DFT results

Compound  Symmetry  System  lab value  Theory  Remark  Result
CoVSi  F-43m, no. 216  -  -  DFT (r2SCAN)  doubtful  directional harmonic mean hole mass ⟨1/mh*⟩⁻¹ 0.726 m_e
La4GePTe2  P2/m  -  -  PET-OMat-S (machine-learned potential)  -  E_form -1.5 eV/atom
MoV2  P-3m1, no. 164  -  -  RPA@r2SCAN  -  E_form -0.1 eV/atom
Al4Zr5Y  P4/mmm, no. 123  -  -  PET-OMat-S (machine-learned potential)  -  shear modulus (VRH average) 41.47 GPa; aggregate Young's modulus Y (VRH) 107.3 GPa; single-crystal elastic constant C11 126.8 GPa; single-crystal elastic constant C12 67.21 GPa; single-crystal elastic constant C13 62.53 GPa; single-crystal elastic constant C33 140.6 GPa
ordered CaS0.5Se0.5  R-3m, no. 166  -  -  DFT (r2SCAN)  -  mass density 3.215 g cm⁻³; mean NN distance 2.895 angstrom; a-axis length 4.117 angstrom; c lattice constant 20.19 angstrom; mean distance d_avg of the 6 nearest atoms from the Ca site 2.912 angstrom
AgLa5  P4/mmm, no. 123  +3% biaxial strain in the (110) plane  -  DFT (PBEsol)  -  lowest optical phonon frequency at Γ (imaginary shown as negative) 37.39 cm^-1
PbCoFeTa  F-43m, no. 216  -  -  DFT (PBEsol)  -  E_form 0.2 eV/atom
alpha-quartz silica  -  at 4 GPa  SiO2 (P3221) at ambient pressure: volume 12.58 Å³/atom (298 K, diffraction)  Vashishta (force field)  -  volume 12 Å3/atom